- gamma-silicon nitride [Fd-3m, no. 227], C at the N position (C(N)), 3.12% C: rSCAN net μ_spin per cell 1 μ_B, largest on-site spin moment 0.277 μ_B
- layered hexagonal aluminum nitride, (11-20)-oriented surface, 16.5 Å film: DFT (PBE) E_vac − E_CBM 2.49 eV; vs observed: AlN (P63mc): electron affinity = 1.9 eV
- intermetallic La3Y [P63/mmc, no. 194], (0001)-oriented surface, 12.0 Å film: DFT (PBE) surface energy σ 0.77 J/m²
- MgZnAl4O8 (magnesium zinc aluminum oxide) [F-43m, no. 216], neutral O self-interstitial (O(i)), 28-atom cell: DFT (PBE) maximum change in position of a host atom 0.871 Å
- GeSiN2O [Cm, no. 8], (0 1 0)-oriented surface, 6.0 Å film: HSE03 E_vac − E_CBM 4.52 eV
- La3Ni2B2N3 [I4/mmm, no. 139], (1 0 0)-oriented surface, 7.4 Å film: DFT (PBE) (remark: doubtful: it includes the strain energy of another functional's geometry) surface energy σ 1.41 J/m²
- CdZnSSe [P3m1, no. 156], (11-20)-oriented surface, 8.1 Å film: DFT (PBE) (remark: doubtful: it includes the strain energy of another functional's geometry) surface energy σ 0.27 J/m²
- MoSeTe [P3m1, no. 156], neutral missing Se atom (v(Se)) (site 1 of 4), 36-atom cell: r2SCANh calculated energy gap between occupied and unoccupied states 0.000 eV
- Ti3NbN4 (titanium niobium nitride) [R-3m, no. 166], (11-20)-oriented surface, 7.4 Å film: WC density of states within about 0.2 eV of the Fermi energy 0.515 states/eV per atom
- GaAl2As3 (gallium aluminum arsenide) [C2/m, no. 12], neutral As antisite on the Ga site (As(Ga)), 30-atom cell: DFT (PBEsol) mean outward relaxation of the nearest neighbours around the defect -0.003 Å, maximum change in position of a host atom 0.035 Å
- LuTiO3Cl [C2/m, no. 12], (1 0 0)-oriented surface, 14.3 Å film: DFT (PBE) surface energy σ 0.91 J/m²
- BaPtSi3 (barium platinum silicide) [I4mm, no. 107], (1 0 0)-oriented surface, 4.4 Å film: DFT (PBE) (remark: doubtful: it includes the strain energy of another functional's geometry) surface energy σ 0.73 J/m²
- TiPtSe2Te2 [Pm], sheet, 2 layers: r2SCAN+D3(BJ) average distance from each atom to its closest neighbor 2.569 Å, thickness excluding van der Waals radii 9.840 Å, mean spacing of neighbouring layers 6.361 Å
- ordered Zr0.5Ti0.5N [R-3m, no. 166], (11-20)-oriented surface, 7.7 Å film: DFT-LDA E_vac − EF 3.12 eV
- lead selenide (PbSe) [Cmcm, no. 63], nanosheet, 2 layers: HSE06@PBE calculated Eg 1.57 eV; vs observed: bulk PbSe (Fm-3m): band gap = 0.26 eV (295 K, optical absorption edge)
- Hf2P2S [P-3m1, no. 164], (11-20)-oriented surface, 7.5 Å film: PET-OMat-S+D3(BJ) (machine-learned potential) surface energy σ 1.12 J/m²